YKTe2 (#160) by DFT-PBEsol => static permittivity 13.5
Zn4MgTe2Se3 (#8) by DFT-PBEsol (remark: doubtful) => static permittivity 10.3
Mg2TeSe (#123) by DFT (LDA) (remark: doubtful) => static permittivity 40.4
AlNaS2 (#164) by DFT-PBEsol => static permittivity 11.3
GaCu2BTe2Se2 (#5) by DFT-PBEsol (remark: doubtful) => static permittivity 14.1
Zr3GeO8 (I-42m), +2.25% shear strain between [001] and [110] by DFT-PBEsol => static permittivity 24.2
BiInRb2Cl6 (#146) by DFT-PBEsol => static permittivity 15.6
Ag2ZrCl6 (R-3) by DFT-PBEsol => static permittivity 11.4
Mg2Cd2S3Se (#25), at 3 GPa by DFT-PBEsol => static permittivity 7.8
calcium wolframate (#13), biaxial ε∥ = -1.6%, (100) plane by DFT-r2SCAN => static permittivity 13.5 [measured: unstrained CaWO4 (I41/a): static permittivity = 10.7 (powder, microwave permittivity measurement)]
Au2AgRbSe2 (#12) by DFT-PBEsol => static permittivity 10.0
Cu2BaSiSe2Te2 (#5) by DFT-PBEsol (remark: doubtful) => static permittivity 13.3